* trigonal In2BSb3 (space group P3m1): HSE12 cell volume per atom 29 Å3/atom
* Nb2ZnC (space group P63/mmc), +1% biaxial strain in the (10-10) plane: r²SCAN+rVV10 cell volume per atom 15 Å3/atom
* stannite Cu2ZnSiTe4 (space group I-42m), +0.75% uniaxial strain along [110]: PET-OMAD-S (machine-learned potential) cell volume per atom 26 Å3/atom
* H4GeNCl3 (space group R3), at 1 GPa: PBEsol+D3(BJ) cell volume per atom 15 Å3/atom
* 3R-NbSe2, -1.5% uniaxial strain along [11-20]: r²SCAN+D3(BJ) cell volume per atom 22 Å3/atom; vs experimental value: unstrained NbSe2 (R3m): volume 21.62 Å³/atom (diffraction)
* orthorhombic V3Cu (space group Cmmm): r2SCAN cell volume per atom 13 Å3/atom
* cubic Si4GeC3 (space group P-43m), -0.8% biaxial strain in the (001) plane: PET-MAD-S 1.6 (machine-learned potential) cell volume per atom 12 Å3/atom
* trigonal ZrTi3S7Se (space group P3m1): rVV10 cell volume per atom 21 Å3/atom
* Cd3In3P3Se2S (space group Cm): PBEsol cell volume per atom 26 Å3/atom
* cubic InAl3Sb4 (space group P-43m), at 1 GPa: PET-OMat-S (machine-learned potential) cell volume per atom 31 Å3/atom
* Al2In2AsBi3 (space group Pmm2): HISS cell volume per atom 32 Å3/atom
* tetragonal PdNi2Al (space group P4/mmm): BLYP cell volume per atom 13 Å3/atom
* rhombohedral Ba2SeTe (space group R-3m): LDA cell volume per atom 37 Å3/atom
* tetragonal TaRu5Si4 (space group P4/mmm): HSE06 cell volume per atom 13 Å3/atom
* orthorhombic NiYSe (space group Amm2): r2SCAN cell volume per atom 18 Å3/atom
* MgTi2O4 spinel (space group Fd-3m), -1% uniaxial strain along [001]: r²SCAN-L cell volume per atom 11 Å3/atom
* trigonal Be2CdZnO4 (space group P3m1): r2SCAN cell volume per atom 10 Å3/atom
* Ti3Mo2Zr3C8 (space group P3m1): PET-OMAD-S (machine-learned potential) cell volume per atom 14 Å3/atom
* Si3C (space group P3m1), at 3 GPa: Tersoff (force field) cell volume per atom 14 Å3/atom
* rhombohedral Al5P4Sb (space group R3m): r2SCAN cell volume per atom 22 Å3/atom
* cubic TiNbVW (space group F-43m), at 3 GPa: r²SCAN+D3(BJ) cell volume per atom 15 Å3/atom
* AgSbF6 (space group R-3): HISS cell volume per atom 20 Å3/atom; vs experimental value: AgSbF6 (Ia-3): volume 14.70 Å³/atom (diffraction)
* MgTiGa2 (space group P4/mmm), -0.8% uniaxial strain along [001]: MS2 cell volume per atom 16 Å3/atom
* rhombohedral LuBiO3 (space group R-3), at 2 GPa: r2SCAN cell volume per atom 15 Å3/atom